Calculated properties

Formula & Symmetry & Case & Theory & Calculated smallest direct gap [eV] & measured \\
\hline
ordered Mg0.5Hg0.5GeP2 & I-4 & uniaxial strain ε = -1.2% along [001] & PBEsol+D3 & 1.103 & - \\
MgPb3S2Se2 & R3m & - & DFT (PBEsol) & 0.381 & - \\
trirutile magnesium tantalate & - & uniaxial strain ε = +1.5% along [110] & r²SCAN+SOC & 3.386 & MgTa2O6 (P42/mnm): optical gap 4.28 eV (at an unstated temperature, from the absorption edge in transmission, on a single crystal) \\
TiSn3S6Se2 & C2 & at 1.5 GPa & hybrid DFT (HSE06) & 0.880 & - \\